Crystal  Symmetry  Case  Method  Remark  Result  experiment
HfNi2Al5  I4/mmm  -  hybrid DFT (HSE06)  -  volume 14.3 Å³/atom  -
MgAu2Ga  Fm-3m  +0.8% biaxial strain in the (001) plane  DFT (LDA)  -  density of states within about 0.2 eV of the Fermi level 0.299 states/eV per atom; mean Fermi velocity 10.38 10⁵ m/s  -
ordered Ta₀.₆₂₅Nb₀.₃₇₅  Im-3m  -  r²SCAN+D3(BJ)+SOC  -  volume 17.8 Å³/atom  -
FeIr₄SnZn₂  P4/mmm  -  MACE-MPA-0 (machine-learned potential)  doubtful: it relaxed to a cell whose proportions differ from the given one's by over 8%; without LO-TO splitting  top optical phonon 225 cm-1  -
Mg₂O₇Sb₂  C2/m  -  AK13  doubtful  hole mass (harmonic mean over directions) 5.786 m_e  -
C₁₄H₁₂F₄At₂N₂  P2₁/c  -  r²SCAN+D3(BJ)  doubtful: two programs disagree under rVV10  hole mass (harmonic mean over directions) 3.687 m_e  -
Mg₂PbSn₂Te₅  I4mm  under uniaxial strain of +3% in the [110] direction, other dimensions fixed  DFT (LDA)  -  energy relative to the unstrained cell 9.708 meV/atom; uniaxial stress, positive in tension 3.321 GPa  -
Mg₂S₄Sn  Fd-3m  -  DFT (r2SCAN)  -  density 3.316 g/cm³; mean distance to the nearest neighbour 2.465 Å; lattice constant a 10.58 Å; mean distance from the S site to its 4 nearest neighbours 2.534 Å  Mg2S4Sn (orthorhombic, Pnma): density = 3.237 g/cm³ (single crystal, calculated from X-ray cell)
Co2O3  Cmcm  -  DFT (r2SCAN)  not the ground state  volume 8.5 Å³/atom  -
tantalum carbide  P-62m  biaxial ε_∥ = -3%, (10-10) plane  DFT (LDA)  -  density of states within about 0.2 eV of the Fermi level 0.630 states/eV per atom  -
MgO₅V₂  Cmcm  at a pressure of 3 GPa  DFT-PBEsol  doubtful: the result may have an error that comes from the set-up or the analysis  largest spin moment on one atom 0.670 μB  -
Mg₂O₄Pb  C2/m  -  DFT (r2SCAN)  -  energy of formation -2.08 eV/atom  -
MgNiGaO4  Imma  -  DFT (r2SCAN)  -  density of states within about 0.4 eV of the Fermi level 0.135 states/eV per atom; spin polarisation near the Fermi level 99.48 %  -
FeIr₂W  P4/mmm  with the lattice vectors of NbFeIr₂  DFT-PBEsol  -  transverse speed of sound in a polycrystal 3.254 km/s; elastic Debye temperature 447.2 K  -
A15 triniobium tin  Pm-3n  -  DFT (r2SCAN)  doubtful: the cells may differ in a second way, such as a distortion that only some of them made, so their differences needn't come from the stated change  density of states within about 0.2 eV of the Fermi level 1.382 states/eV per atom  -
BNbRh₃  Pm-3m  -  hybrid DFT (HSE06)  doubtful: it includes the strain energy of another functional's geometry  energy of formation -0.42 eV/atom  -
NbTa₂V₄W₂  C2/m  -  DFT (r2SCAN)  -  density of states within about 0.2 eV of the Fermi level 1.239 states/eV per atom  -
SSeSi  Pbcm  Pbcm site ordering, fraction of unlike pairs = 67%  DFT (LDA)  doubtful: it includes the strain energy of another functional's geometry  energy of formation -0.52 eV/atom  -
AsLa₄Te₂Ti  P2/m  -  mBEEF  doubtful: it includes the strain energy of another functional's geometry  energy of formation -1.08 eV/atom  -
HfMoNb  P4/nmm  -  MS2  -  density of states within about 0.2 eV of the Fermi level 1.223 states/eV per atom  -
Sc5Co4Ga  P4/mmm  +0.8% uniaxial strain along [100]  DFT-PBEsol  -  computed band gap 0.00 eV  -
FeB-type TiSi  Pnma  +6.75% shear strain between [001] and [010]  PET-OMat-S (machine-learned potential)  -  energy relative to the unstrained cell 17.60 meV/atom; shear stress 5.602 GPa  -
Ba₄MgSn₄Sr₃  Pm  -  DFT (r2SCAN)  -  mean electron mass 0.20 m_e  -
A15 iron  -  -  MEAM (force field)  -  volume 12.0 Å³/atom  Fe (Im-3m): volume = 11.78 Å³/atom (298 K, diffraction)
GeSn₂Te₆  P-3m1  -  r²SCAN+rVV10  -  density 6.599 g/cm³; mean distance to the nearest neighbour 2.968 Å; lattice constant a 4.225 Å; lattice constant c 17.51 Å; mean distance from the Te site to its 3 nearest neighbours 2.977 Å  -
Ag₃Ni₄W  I4/mmm  -  DFT (r2SCAN)  -  energy of formation 0.31 eV/atom  -
CuO₂Sr  Cmmm  -  PBEsol+DMFT  -  largest lasting moment of a d shell in the paramagnet 0.000 μB; largest instantaneous moment of a d shell 0.878 μB  -
At₂Cl₂Cs₂Sn  I4/mmm  -  DFT (r2SCAN)  -  volume 44.2 Å³/atom  -
Ac₂HfN₂S₂  I4/mmm  -  mBEEF  -  computed band gap 1.53 eV  -
Cd3Hg5O8  P1  -  PET-OMat-S+D3(BJ) (machine-learned potential)  -  volume 15.1 Å³/atom  -
Si₃Y  Cmcm  at a pressure of 2 GPa  DFT-PBEsol  -  volume 18.0 Å³/atom  -
HgS₄Sn₂Zn  Cm  -  GLLB-SC  -  computed band gap 1.08 eV  -